Computed values

Formula & Symmetry & Case & Theory & Remark & Result & experiment \\
\hline
4H-SiC crystal grown in hydrogen (10^−1 bar, 2030 °C, anion share 1) with Al incorporated at 10^18.5 cm⁻³ & - & - & VASP (PBEsol with hybrid band edges) & hydrogen from H2 or its compound with the anion, whichever gives it the lower chemical potential & log₁₀ of the valence-band hole concentration in cm⁻³ 16.24; log₁₀ of the concentration of compensating charges in cm⁻³ 14.78; supersaturation (μ − μ$_{sat}$) -1.27 eV & - \\
Ca$_2$MgNi$_2$ & R-3 & - & DFT (PBE) & - & mass density 3.37 g/cc; formation energy ΔE$_{cp}$ relative to the most competing phases 64 meV atom⁻¹; energy of cohesion 3.06 eV/atom; Fermi-level density of states 0.52 per eV per atom & - \\
GaN: GaN with 2 Ga and 1 Mg added, in charge state +2, structure b66c9e & - & - & our DFT code (PBEsol) & - & total energy change from the initial state 0.88 eV & - \\
CuAuSc$_2$O$_4$ & R-3m & - & hybrid DFT (HSE06) & - & calculated minimum direct band gap 3.10 eV; mass density 6.47 g/cc; formation energy ΔE$_{cp}$ relative to the most competing phases 85 meV atom⁻¹ & - \\
Li2Ca3S4 & C2/c & - & DFT (r2SCAN) & - & volume per atom 21.1 A^3/atom & - \\
CsInS3 & P21/c & interstitial H & r²SCAN+rVV10, against HSE06's band edges & - & donor level below the CBM 2.03 eV; H$_i$ acceptor level above the VBM 1.19 eV; depth of the defect's deepest level from the nearer band edge 1.19 eV & - \\
NaThIr & Cmcm & - & r²SCAN+rVV10 & - & formation energy -0.48 eV/atom & - \\
GeSi grown at 575 °C with 15% Si and Ga doping of 10^19.8 cm⁻³ & - & - & our DFT code (r²SCAN) & in holes, at the solubility limit & log10 of the maximum achievable doping in cm⁻³ 20.67 & - \\
LaMg$_2$Pd & Cmcm & - & DFT (r2SCAN) & - & mass density 5.15 g/cc; formation energy ΔE$_{cp}$ relative to the most competing phases -27 meV atom⁻¹; energy of cohesion 3.41 eV/atom; Fermi-level density of states 0.52 per eV per atom & - \\
phenacite-type Li$_2$MoO$_4$ & - & - & DFT (r2SCAN) & - & formation energy -2.32 eV/atom & formation enthalpy -1520 kJ/mol (298.15 K, National Bureau of Standards evaluation of thermochemical measurements) \\
Na6AuSc5O12 & P-1 & - & DFT (r2SCAN) & - & magnetic moment per atom 0.00 μB/atom & - \\
CsLa$_2$H$_2$S$_2$ (01-15) & P-3m1 & - & DFT (r2SCAN) & - & surface energy γ 0.39 J/m2 & - \\
Cs$_5$Ca$_2$Sn$_2$Cl$_{13}$ & I4mm & - & r²SCAN+rVV10 & - & volume per atom 33.4 A^3/atom & - \\
CsAs$_4$O$_6$I & P6/mmm & - & vdW-DF3-opt2 & - & formation energy -1.40 eV/atom & - \\
SiGe grown at 400 °C with 25% Ge and Ga doping of 10^20.11 cm⁻³ & - & - & HSE (25% exact exchange in Si, 33% in Ge) defect energies in mass action & - & log₁₀ of the valence-band hole concentration in cm⁻³ 20.11; supersaturation (μ − μ$_{sat}$) 0.519 eV & - \\
WC-type ZrS & P-6m2 & (11-20) surface & DFT (r2SCAN) & - & surface energy γ 1.88 J/m2 & - \\
KYSiSe4 & P21 & - & r²SCAN+rVV10 & - & magnetic moment per atom 0.00 μB/atom & - \\
arsenic-doped ZnTe with a dopant concentration of 10^18.35 cm⁻³, grown at 950 °C and anion share 0.42 & - & - & our DFT code (r²SCAN) & in holes, at the solubility limit & log10 of the maximum achievable doping in cm⁻³ 20.25 & - \\
MgInIO$_6$ & P4$_2$nm & - & r²SCAN+rVV10 & - & mass density 5.80 g/cc; formation energy ΔE$_{cp}$ relative to the most competing phases -53 meV atom⁻¹; energy of cohesion 4.01 eV/atom & - \\
PbSb$_2$O$_6$ & P-31m & - & DFT (r2SCAN) & - & mass density 6.85 g/cc; formation energy ΔE$_{cp}$ relative to the most competing phases -82 meV atom⁻¹; energy of cohesion 4.32 eV/atom & - \\
K$_3$MnO$_4$ & I-42m & - & r²SCAN+U & - & maximum atomic magnetic moment μ$_{max}$ 1.57 μ_B; saturation magnetisation μ_0M_s 0.00 T; energy by which FM order is favored over the best competing order -1 meV per magnetic atom & - \\
PbFCl-type CaBrF & P4/nmm & - & hybrid DFT (HSE06) & - & calculated electronic band gap 6.59 eV & - \\
Pa$_3$Bi (100) & I4/mmm & - & r²SCAN+rVV10 & - & E$_{vac}$ − E$_F$ 3.58 eV & - \\
KAsF$_6$ & R-3 & - & DFT (r2SCAN) & - & volume per atom 13.8 A^3/atom & volume 14.17 Å³/atom (291 K, diffraction) \\
niobium-doped WS$_2$ with a dopant concentration of 10^19.5 cm⁻³, grown at 700 °C and anion share 0.8 & - & - & VASP (PBEsol) & - & log₁₀ of the valence-band hole concentration in cm⁻³ 18.99; supersaturation (μ − μ$_{sat}$) -0.627 eV & - \\
InCl & Cm & - & DFT (r2SCAN) & - & formation energy -0.94 eV/atom & InCl (cubic, P213): formation enthalpy -186.2 kJ/mol (298 K) \\
Hf$_3$Nb$_2$Ga$_3$ & P6$_3$/mcm & - & DFT (r2SCAN) & - & magnetic moment per atom 0.00 μB/atom & - \\
crystal of CuAlO$_2$ grown at anion share 1, copper share 0 and a temperature of 1080 °C, with magnesium doping of 10^19.85 per cm³ & - & - & our DFT code (r²SCAN) & - & log₁₀ of the valence-band hole concentration in cm⁻³ 19.36; acceptor binding energy 0.541 eV; log₁₀ of the concentration of compensating charges in cm⁻³ 14.48; supersaturation (μ − μ$_{sat}$) -0.683 eV & - \\
Ba$_2$FeTiO$_6$ & P4/mmm & - & r²SCAN+U & - & volume per atom 12.6 A^3/atom & - \\
Al$_3$Sc containing 5% silicon in place of aluminum & - & - & our DFT code (PBE) & - & antiphase boundary energy on the slip plane 523 mJ/m²; antiphase boundary energy γ$_{APB}$ in the cross-slip plane 383 mJ/m²; relative change in unit-cell parameter caused by the solute -0.341 % & - \\
NiCuAl$_3$ & P3m1 & - & DFT (r2SCAN) & - & average surface energy γ$_{avg}$ of the Wulff particle 1.59 J/m2; area fraction of the dominant facet family in the Wulff shape 33 %; flatness of the crystal's equilibrium form 1; elongation of the equilibrium crystal shape 1.13; formation energy of a 5 nm nanoparticle -0.277 eV/atom & - \\
LaPdGa$_2$ & Cmcm & spin-unpolarized & DFT (r2SCAN) & - & volume per atom 20.6 A^3/atom & - \\